Benchmark for LuCuSi (P63/mmc)

Volume: calculated: PET-OMAD-S (machine-learned potential) 16.91 Å³/atom; SevenNet-0 (machine-learned potential) 17.57 Å³/atom; DFT (PBEsol) 16.89 Å³/atom; DFT (PBE) 17.63 Å³/atom; r2SCAN+SOC 17.31 Å³/atom; HSE12s+SOC 17.81 Å³/atom; DFT (r2SCAN) 17.36 Å³/atom; BEEF-vdW 17.72 Å³/atom; PET-MAD-S 1.6 (machine-learned potential) 17.38 Å³/atom; hybrid DFT (HSE06) 17.73 Å³/atom; SOGGA 16.75 Å³/atom; MACE-MPA-0 (machine-learned potential) 17.35 Å³/atom | experiment: 17.33 Å³/atom (diffraction)
Lattice constant a: calculated: DFT (PBEsol) 4.065 Å; DFT (r2SCAN) 4.061 Å | experiment: 4.13 Å (diffraction)
Lattice constant c: calculated: DFT (PBEsol) 7.104 Å; DFT (r2SCAN) 7.291 Å | experiment: 7.04 Å (diffraction)